Computed values

Task: estimate the r²SCANh result for Bi4O7 (No. 63).
Answer: calculated VBM–CBM gap 1.6 eV
In the lab, Bi4O7 (P-1) shows a band gap of 1.82 eV (powder, UV-vis diffuse reflectance).

Q: What does r2SCAN give for CoNi8Cu6 (P-3m1)?
A: The calculated density is 9.26 g/cm³, the signed distance to the hull of all other phases (positive above) is 16 meV/atom, the cohesion energy is 4.34 eV atom⁻¹ and the density of states at the Fermi level is 0.77 per eV per atom.

Q: What does r2SCAN give for the (100) surface plane of BaV2WO6 (No. 38)?
A: The ionization potential (IP) is 1.9 eV.

Q: What does r2SCAN give for Er2O2S (No. 164)?
A: The E_form is -3.6 eV atom⁻¹.